Computed values

DFT (r2SCAN) gives monoclinic HgCu₂SiSeS₃ (Cm) an atomic volume of 20.0 Å³/atom.

DFT (r2SCAN) gives hexagonal Re₂KRb₃O₉ (P6₃/mmc) an atomic volume of 17.7 Å³/atom.

DFT (r2SCAN) predicts that Ba3In2O5Se (P4/mmm) has an atomic volume of 19.0 Å³/atom.

DFT (r2SCAN) predicts that Cu2P7 (C2/m) has an atomic volume of 17.8 Å³/atom.

DFT (r2SCAN) gives hexagonal Nb₄CaO₁₁ (P6₃22) an atomic volume of 12.9 Å³/atom.

DFT (r2SCAN) predicts that tetragonal BeCN₂ (I4̄m2) has an atomic volume of 9.4 Å³/atom.

r2SCAN+U gives TbCrTeO6 (P-31c) an atomic volume of 12.4 Å³/atom.

DFT (r2SCAN) predicts that monoclinic MgZn₂As₂O₈ (P2₁/c) has an atomic volume of 13.2 Å³/atom.

DFT (r2SCAN) gives monoclinic TiCr₂S₄ (C2/m) an atomic volume of 17.5 Å³/atom.

When Cu2As2O7 (C2/c) is measured, the volume is 12.40 Å³/atom (293 K, diffraction). DFT (r2SCAN) predicts that β-Cu₂As₂O₇ has an atomic volume of 12.3 Å³/atom.

In experiments on YbNaS2 (R-3m), the volume is 22.07 Å³/atom (diffraction). DFT (r2SCAN) gives rhombohedral YbNaS₂ (R3̄m) an atomic volume of 22.0 Å³/atom.

DFT (r2SCAN) predicts that tetragonal NbPrNaKO₅ (P4/nmm) has an atomic volume of 15.3 Å³/atom.

r2SCAN+rVV10 predicts that monoclinic TiMn₂Se₆ (C2/m) has an atomic volume of 21.9 Å³/atom.

When MoO3 (Pnma) is measured, the volume is 12.69 Å³/atom (diffraction). DFT (r2SCAN) predicts that tetragonal MoO₃ (P4/nmm) has an atomic volume of 14.2 Å³/atom.

DFT (r2SCAN) gives AgRhTeO6 (P-31c) an atomic volume of 12.3 Å³/atom.

In the lab, Zr2N2S (P-3m1) shows a volume of 14.43 Å³/atom (diffraction). DFT (r2SCAN) predicts that alpha-Zr₂N₂S has an atomic volume of 14.6 Å³/atom.